Computed values

## rhombohedral AgCsH2 (R-3c)
r²SCAN results
volume: 23.7 Å³/atom

## orthorhombic Au2BaSe2 (Pnma)
r2SCAN+rVV10 results
volume: 28.8 Å³/atom

## monoclinic Pt3Rb2O8 (C2/m)
r2SCAN+rVV10 results
remark: the magnetic order is undecided
net magnetic moment: 0.00 μB/atom

## orthorhombic CuLa2O3F2 (Cccm)
r²SCAN results
density: 6.72 g/cm³
cohesive energy: 5.97 eV/atom

## monoclinic potassium metathioborate (KBS2) (C2/c)
r2SCAN+rVV10 results
density: 2.20 g/cm³
energy above competing phases: 53 meV/atom
cohesive energy: 4.31 eV/atom

## cubic Bi2Ag3Cs3 (I-43m)
r2SCAN+rVV10 results
formation energy: -0.18 eV/atom

## tetragonal MnUSiO (P4/nmm)
r2SCAN+rVV10 results
net magnetic moment: 0.00 μB/atom

## orthorhombic silver molybdate (Ag2MoO4) (Fddd)
PBE results
volume: 18.2 Å³/atom
measured: Ag2MoO4 (Fd-3m): volume = 14.45 Å³/atom (298 K, diffraction)

## NiBr2 (R-3m)
r2SCAN+rVV10 results
volume: 23.3 Å³/atom
measured: volume = 24.21 Å³/atom (diffraction)

## cubic SnRhCaLi (F-43m)
PBEsol results
density: 6.12 g/cm³
states at Fermi level: 0.69 per eV per atom

## Lu2Sc2Ni2C5 (Pmm2)
r²SCAN results
density: 7.48 g/cm³
energy above competing phases: -10 meV/atom
cohesive energy: 6.36 eV/atom
states at Fermi level: 0.21 per eV per atom

## orthorhombic lutetium tantalate (LuTaO4) (Pnc2)
HSE06 results
volume: 12.5 Å³/atom
measured: LuTaO4 (P2/c): volume = 11.92 Å³/atom (diffraction)